DFT results

* Ga$_3$In$_3$As$_2$Sb$_4$ (Cm, No. 8): DFT-PBEsol volume 29.4 Å³/atom
* Fe6Co6PtNi (P4mm), -0.5% biaxial strain in the (100) plane: PET-OMat-S (machine-learned potential) volume 11.7 Å³/atom
* SrMgS$_2$ (P4/mmm, No. 123): DFT-PBEsol bulk modulus 61 GPa
* RbLiH2 (P4/mmm): PBE+SOC hole mass (harmonic mean over directions) 0.725 m_e
* B2 HfRu (Pm$\bar{3}$m, No. 221): r²SCAN+rVV10 volume 16.7 Å³/atom; vs measured: volume 16.90 Å³/atom (diffraction)
* brunogeierite (GeFe$_2$O$_4$), at 12 GPa: DFT-HSE06 net magnetic moment 1.14 μB/atom
* HgBiO2 (R-3m): PBE+D3 (remark: doubtful: it includes the strain energy of another functional's geometry) formation energy -0.68 eV/atom
* Ba$_2$ZrPbO$_6$ (Fm$\bar{3}$m, No. 225): MACE-MPA-0 (machine-learned potential) bulk modulus 130 GPa
* Sr2NbSnO6 (P4/mmm), at 12 GPa: DFT-PBE density of states at the Fermi level 0.386 states/eV per atom
* ordered Cs$_{0.5}$Rb$_{0.5}$SnBr$_3$ (P4/mmm, No. 123), +3% biaxial strain in the (100) plane: DFT-PBEsol calculated smallest direct gap 0.582 eV
* AgOsCa2O6 (Fm-3m): MACE-MPA-0 (machine-learned potential) formation energy -1.57 eV/atom
* AgReS4 (Fd-3m): PBE0@PBE calculated smallest direct gap 2.701 eV
* MgZnO2 (R-3m), -1.6% uniaxial strain along [1-100]: DFT-PBEsol (remark: without LO-TO splitting) highest zone-center phonon frequency 541 cm-1
* LuS (P63/mmc): r²SCAN+D3(BJ) density of states within about 0.2 eV of the Fermi level 0.500 states/eV per atom, mean Fermi velocity 5.108 10⁵ m/s, energy relative to the rocksalt structure 105.8 meV/atom
* Pb$_3$VMnO$_8$ (R3m, No. 160): DFT-PBEsol density 7.748 g/cm³, mean distance to the nearest neighbour 1.871 Å, lattice constant a 5.623 Å, lattice constant c 20.09 Å, mean distance from the Pb site to its first shell of neighbours 2.716 Å
* Co$_3$Fe (Pm$\bar{3}$m, No. 221): DFT-PBEsol formation energy 0.03 eV/atom